K2PbSe2O8 (R-3m): calculated and measured properties

### Lattice constant a
| source | value | notes |
|---|---|---|
| HSE06 | 5.762 Å | calculated |
| r²SCAN | 5.699 Å | calculated |
| experiment | 5.706 Å | 298 K, powder X-ray diffraction |

### Lattice constant c
| source | value | notes |
|---|---|---|
| r²SCAN | 21.15 Å | calculated |
| HSE06 | 21.28 Å | calculated |
| experiment | 21.134 Å | 298 K, powder X-ray diffraction |